Simulation summary

SnGa₂GeSb₂Te₈ (space group Pm) was studied in rev-vdW-DF2, where its energy of formation equals -0.16 eV/atom.
Within DFT-PBEsol, Zn₈S₅Se₂Te (space group P3m1) (+1.5% (0001) biaxial strain, out-of-plane dimension fixed) is found to have a median energy of the optical transitions of 5.386 eV, an energy relative to the unstrained cell of 4.032 meV/atom and a mean in-plane stress, positive in tension of 2.352 GPa.
Within M06-SX, BaSe2S (space group P-421m) is found to have a calculated smallest direct gap of 2.415 eV.
InBi (space group P4/nmm) (-2% uniaxial strain along [110]) was studied in MACE-MPA-0 (machine-learned potential) (remark: doubtful: it relaxed to a cell whose proportions differ from the given one's by over 8%), where its volume equals 31.7 Å³/atom. In experiments on unstrained InBi (P4/nmm), the volume is 29.88 Å³/atom (diffraction).
Within DFT-PBEsol, Sn2ZnSb2 (space group P3m1) is found to have a volume of 26.8 Å³/atom.
Within SCAN+rVV10, Tl₃AgNa₂S₆ (space group C2/m) (biaxially strained by +1.5% in the (001) plane) is found to have an energy relative to the unstrained cell of 2.886 meV/atom and a mean in-plane stress, positive in tension of 1.586 GPa.
Al₂LuLaO₆ (space group P4/mmm) was studied in r²SCAN+rVV10, where its hole mass (harmonic mean over directions) equals 0.867 m_e.
Within PET-OMat-S (machine-learned potential), Pt₂Pd₃RuSi₃ (space group Amm2) is found to have a volume of 14.6 Å³/atom.
Within DFT-PBEsol, Cu₄Zr₃Sc (space group P4/mmm) is found to have a density of states within about 0.4 eV of the Fermi level of 1.069 states/eV per atom.
SbP₃ (space group R3) was studied in DFT-r2SCAN, where its lattice constant a equals 8.446 Å, its lattice constant c equals 4.475 Å, its density equals 3.869 g/cm³ and its mean distance to the nearest neighbour equals 2.317 Å.
C₁₂H₁₀Cl₂ZnN₂O₄ (space group P1̄) ([100] axis strained uniaxially by -1.5%) was studied in r²SCAN+D3(BJ), where its volume equals 10.2 Å³/atom.
PdPt₂Ni₂Ru (space group P4/mmm) was studied in PBEsol+DMFT, where its largest lasting moment of a d shell in the paramagnet equals 0.357 μB, its largest instantaneous moment of a d shell equals 1.613 μB and its mass enhancement of the quasiparticles equals 1.783.
SbAs3Se6 (space group P21/m) (-0.8% uniaxial strain along [100]) was studied in HSE06+D3, where its volume equals 25.3 Å³/atom.
Ag₄SiGeS₆ (space group P1) ([100] axis strained uniaxially by +1%) was studied in DFT-HSE06, where its calculated band gap equals 1.97 eV.
silver tetrachloroaurate (AgAuCl₄) (space group C2/m) was studied in HSE06+D3(BJ), where its onset of strong absorption (10 per μm) equals 2.016 eV, its reflectance at 589 nm equals 30.16 %, its refractive index at 589 nm equals 3.091, its extinction coefficient at 589 nm equals 0.984, its refractive index at 193 nm equals 1.673 and its extinction coefficient at 193 nm equals 0.972.
Within DFT-PBEsol, VTaNb₂Ge₂ (space group Immm) (remark: without LO-TO splitting) is found to have a top optical phonon of 320 cm-1.